First-principles data

compound, symmetry, system, functional, remark, result, lab value
CuZr, Pm-3m, -, revPBE, -, density of states within about 0.2 eV of the Fermi level 1.233 states/eV per atom; mean Fermi velocity 3.018 10⁵ m/s; spin polarisation near the Fermi level -9.87 %, -
AlGaInSb3, "Cm, #8", -, DFT-PBE, -, hole mass (harmonic mean over directions) 0.061 m_e, -
Mo2S3Se, "P21/m, #11", -, GFN1-xTB (tight binding), doubtful: it relaxed to a cell whose proportions differ from the given one's by over 8%, hole mass (harmonic mean over directions) 1.085 m_e, -
Zn2CdMg2O5, "R3m, #160", +2% uniaxial strain along [11-20], DFT-PBE, -, mean transverse strain -0.697 %, -
rutile stannic oxide, -, +1% biaxial strain in the (001) plane, DFT-PBE, -, lattice constant a 4.881 Å; lattice constant c 3.221 Å; density 6.523 g/cm³; mean distance to the nearest neighbour 2.091 Å; shortest distance from Sn to its first shell of neighbours 2.091 Å; longest distance from Sn to its first shell of neighbours 2.117 Å, "unstrained SnO2 (P42/mnm): a = 4.74 Å; unstrained SnO2 (tetragonal, P42/mnm): density 6950 kg/m³ (293 K)"
Cu3Ba2YO7, "Pmmm, #47", -, DFT-PBE, -, volume 13.8 Å³/atom, volume 13.24 Å³/atom (diffraction)
Si5GeN8, "Pm, #6", -, PET-OMat-S (machine-learned potential), -, energy of formation -0.97 eV/atom, -
IrRu3O8, "Cmmm, #65", -2% biaxial strain in the (010) plane, DFT-r2SCAN, -, lattice constant a 6.411 Å; lattice constant b 6.220 Å; lattice constant c 6.138 Å; density 8.459 g/cm³; mean distance to the nearest neighbour 1.928 Å; shortest distance from O to its first shell of neighbours 1.898 Å, -
GeSi7, "R3, #146", +1.12% shear strain between [1-100] and [0001], GFN1-xTB (tight binding), -, density of states within about 0.2 eV of the Fermi level 0.119 states/eV per atom; energy relative to the unstrained cell 0.365 meV/atom; shear stress 0.506 GPa, -
TiAl2CaO6, "P4/mmm, #123", -, DFT-PBEsol, -, volume 9.5 Å³/atom, -
MnP-type CrP, Pnma, -, DFT-PBE, -, density of states within about 0.2 eV of the Fermi level 0.809 states/eV per atom, -
Ga2AlN3, P3m1, -, DFT-PBE, -, mean electron mass 0.19 m_e, -
Al3NiRhIr, "P3m1, #156", -, DFT-PBE, -, density of states within about 0.2 eV of the Fermi level 0.535 states/eV per atom, -
HfW2TiSi4, "Pmm2, #25", +2.4% biaxial strain in the (001) plane, DFT (LDA), -, "density of states within about 0.2 eV of the Fermi level 0.429 states/eV per atom; energy relative to the unstrained cell 18.31 meV/atom; mean in-plane stress, positive in tension 7.665 GPa", -
AlBNAs, "Cm, #8", on the lattice of AlBNP, r2SCAN+rVV10, -, density of states within about 0.2 eV of the Fermi level 0.103 states/eV per atom, -
FeLiP, "P4/nmm, #129", +1.5% uniaxial strain along [001], PET-MAD-S 1.6 (machine-learned potential), -, volume 13.3 Å³/atom, -